First-principles data

We ran r2SCAN+rVV10 on P15S2 (P1) and found that its bulk modulus B is 30 GPa.
When Mg2RhCu3 (R-3m) is calculated with DFT-r2SCAN, the formation energy from the elements is -0.22 eV/atom.
We ran r2SCAN+rVV10 on Bi2S3 (C2/m) and found that its calculated bandgap is 0.66 eV. Experiment gives Bi2S3 (Pnma) a band gap of 1.3 eV (298 K).
When MnPt (010) (Pnma) is calculated with DFT-r2SCAN, the surface energy is 1.59 J/m2.
When Rb2Sc2Te3S (R3m) is calculated with r2SCAN+rVV10, the rigidity modulus is 23 GPa and the Young's modulus of elasticity is 58 GPa.
When Cs2Mg15H32 (C2/m) is calculated with DFT-HSE06, the calculated minimum direct band gap is 4.07 eV.
We ran DFT-HSE06 on Bi2SnTeO8 (P-1) and found that its mean atomic volume is 13.3 Å³ per atom.
We ran DFT-HSE06 on Cs11Sb3O13 (P1) and found that its calculated bandgap is 2.09 eV.
When TlPO4 (Pnma) is calculated with the study of doping limits (r2SCAN+rVV10, against HSE06's band edges), the upper limit of the Fermi level under n-type doping, measured down from the CBM is -0.44 eV.
We ran DFT-r2SCAN on SrLaCoRuSi2 (P-4m2) (remark: the magnetic order is undecided) and found that its net magnetization is 0.04 μB per atom.
We ran DFT-PBEsol on BaSr4Zn2HfN6 (P4/nmm) and found that its mean atomic volume is 18.6 Å³ per atom.
When H_i in La7Pd3 (P6_3mc) is calculated with DFT-r2SCAN, the interstitial hydrogen binding energy is 0.85 eV, the relaxation volume Ω_rel of an interstitial hydrogen atom is 6.1 Å³ and the Δμ_tot of the cell upon incorporation of a single H atom is 0.00 Bohr magnetons.
We ran r2SCAN+U on V2O5 (P2_1/c) and found that its mean atomic volume is 13.4 Å³ per atom. As measured, V2O5 (Pmmn) has a volume of 12.91 Å³/atom (diffraction).
We ran r2SCAN+rVV10 on Li19Ga8C48 (P-3m1) and found that its average surface energy of the equilibrium crystal shape is 0.62 J/m2, its fractional area of the dominant set of symmetry-equivalent faces on the Wulff polyhedron is 82 %, its flatness of the equilibrium crystal shape is 8.49, its elongation of the Wulff polyhedron is 1 and its Wulff shape sphericity Ψ is 0.48.
We ran HSE06+D3 on Ga2TeSe (Pmma) and found that its calculated bandgap is 0.93 eV. In the lab, GaTe0.5Se0.5 (alloy, monoclinic, C2/m) shows a band gap of 1.8 eV (nanostructure, photoluminescence).
When zinc-blende CuBr is calculated with r2SCAN+rVV10, the formation energy from the elements is -0.30 eV/atom. Experiment gives it a formation enthalpy of -105 kJ/mol, or -0.544 eV/atom (single crystal, 298.15 K).
When Cu(N2)(AsF6) (P2_1/c) is calculated with r2SCAN+rVV10, the single-particle level of the hole polaron measured from the VBM is 2.88 eV and the hole self-trapping energy is 1.47 eV.
We ran DFT-r2SCAN on SrCaY2Co2Ru2Si4 (P222_1) and found that its ρ is 5.03 g/cm^3, its formation energy with respect to competing phases is 65 meV atom⁻¹, its energy of cohesion is 5.06 eV/atom and its DOS at EF is 0.55 per eV per atom.
When Ba2CrS4 (Pnma) (double counting: following, kelvin: 600) is calculated with r2SCAN+DMFT at 600 K, the relative DMFT spectral weight of the magnetic ions at the poorer gap edge (taken as 0 for no gap or a gap set by a wide band) is 56 %.
We ran DFT-HSE06 on Ca4Sb2Se3Cl2 (R-3m) and found that its calculated bandgap is 1.85 eV.
We ran r2SCAN+rVV10 on RbSc8Cl8 (R-3m) (remark: the magnetic order is undecided) and found that its net magnetization is 0.29 μB per atom.
We ran r2SCAN+D3 on Hf18Te17 (P4mm) and found that its rigidity modulus is 29 GPa and its Young's modulus of elasticity is 72 GPa.
We ran DFT-r2SCAN on La23RuO26(O2)11 (Pm) and found that its mean atomic volume is 15.4 Å³ per atom.
When FrSbS3 (P2_1) is calculated with r2SCAN+rVV10, the formation energy from the elements is -0.66 eV/atom.